Computed values

formula; space group; system; experimental value; functional; result
SmBe2ScS5; Cmc21; -; -; r²SCAN+rVV10; E_f -1.7 eV atom⁻¹
simple hexagonal Sn; -; spin polarisation off; Sn (I41/amd): volume 27.06 Å³/atom (298 K, diffraction); r²SCAN+rVV10; atomic volume 27 Å^3/atom
CaLaNi4Pt6; #191; -; -; r2SCAN meta-GGA; E_f -0.6 eV atom⁻¹
CrNb3; #223; double counting: fixed, bands: pbesol, kelvin: 600; -; PBEsol+DMFT at 600 K with a fixed double counting, paramagnetic; "paramagnetic DMFT band gap 0.0 eV; DMFT quasiparticle mass enhancement m*/m_b 2.07; Sommerfeld constant per formula unit calculated within DMFT 32.0 mJ/(mol K²); DMFT local moment m_loc on long timescales 1.56 μ_B; DMFT instantaneous local magnetic moment 2.6 μ_B"
S3SnZr; #62; spin polarisation off; -; r²SCAN+rVV10; E_f -1.3 eV atom⁻¹
SnTa; #164; -; -; r2SCAN meta-GGA; atomic volume 26 Å^3/atom
F2O4Ru2V; #60; -; -; r²SCAN+U; atomic volume 11 Å^3/atom
BaO5Pt2; #187; -; -; r2SCAN meta-GGA; atomic volume 14 Å^3/atom
(0 1 1) Co4In3LiPd2Zr2 surface; #71; -; -; r2SCAN meta-GGA; surface energy γ 1.7 J m-2
GeSc2Y; #62; -; -; r2SCAN meta-GGA; "calculated density 4.39 g/cm³; E_compound − E_competing phases 27 meV/atom; atomisation energy per atom 4.63 eV atom⁻¹; total DOS at the Fermi energy 0.65 per eV per atom"
C3Hf2Mo2; #12; -; -; r2SCAN meta-GGA; "calculated density 10.91 g/cm³; E_compound − E_competing phases 43 meV/atom; atomisation energy per atom 7.32 eV atom⁻¹; total DOS at the Fermi energy 0.39 per eV per atom"
Ba2PbWO6; Fm-3m; -; -; r2SCAN meta-GGA; "shear modulus G 26 GPa; Young's modulus (Y) 73 GPa"
Sb2Te3; P-3m1; -; Sb2Te3 (rhombohedral, R-3m): formation enthalpy -56.5 kJ/mol (298 K); vdW-DF3-opt2; E_f -0.1 eV atom⁻¹
As4Tc; #2; -; -; HSE06 hybrid DFT; "calculated E_g (direct) 1.23 eV; calculated band gap including spin-orbit coupling 0.91 eV; calculated density 6.92 g/cm³; E_compound − E_competing phases -16 meV/atom"
NiS; Fm-3m; (211) surface; -; r2SCAN meta-GGA; surface energy γ 1.0 J m-2
Mo8N12Ni3; #162; double counting: fixed, bands: pbesol, kelvin: 600; -; PBEsol+DMFT at 600 K with a fixed double counting; magnetic-ion share of the DMFT DOS at the gap edge where that share is smaller (0 if gapless or if a wide band sets the gap) 0.00 %